A 2D sheet of TaTeSe was studied in PBEsol (remark: without LO-TO splitting), where its highest zone-center phonon equals 240 cm-1.
Experimentally, MgS (Fm-3m) has a highest zone-centre phonon of 240 cm⁻¹ (infrared spectroscopy). Within PBE, magnesium sulfide (MgS) in F-43m, no. 216 (remark: without LO-TO splitting) is found to have a highest zone-center phonon of 325 cm-1.
Within MACE-MPA-0 (machine-learned potential), ScVIr6B in F-43m, no. 216 (remark: without LO-TO splitting) is found to have a highest zone-center phonon of 684 cm-1.
yttrium orthoaluminate (YAlO3) in Imma, no. 74 was studied in SevenNet-0+D3(BJ) (machine-learned potential) (remark: without LO-TO splitting), where its highest zone-center phonon equals 759 cm-1.
Within SevenNet-l3i5 (machine-learned potential), BAlN2 in Pmn2_1, no. 31 (remark: without LO-TO splitting) is found to have a highest zone-center phonon of 960 cm-1.
A sheet of MoTe2 (-0.5% biaxial strain in its plane) was studied in LDA (remark: without LO-TO splitting), where its highest zone-center phonon equals 300 cm-1.
Ge2Si in I-4m2, no. 119 (+1% biaxial strain in the (001) plane) was studied in r2SCAN (remark: without LO-TO splitting), where its highest zone-center phonon equals 403 cm-1.
Within PBEsol, ordered In0.5Ga0.5Sb in P3m1, no. 156 (-3% biaxial strain in the (10-10) plane) (remark: without LO-TO splitting) is found to have a highest zone-center phonon of 210 cm-1.
CsRbO in F-43m, no. 216 was studied in r2SCAN (remark: without LO-TO splitting), where its highest zone-center phonon equals 152 cm-1.
Within PBEsol, α-Zr in P63/mmc (+1.12% shear strain between [0001] and [1-100]) (remark: without LO-TO splitting) is found to have a highest zone-center phonon of 168 cm-1.
Within r2SCAN, CsCl-type InLa in Pm-3m, no. 221 (remark: without LO-TO splitting) is found to have a highest zone-center phonon of 99 cm-1.
Within GFN1-xTB (tight binding), InGa2P3 in P3m1 (remark: without LO-TO splitting) is found to have a highest zone-center phonon of 356 cm-1.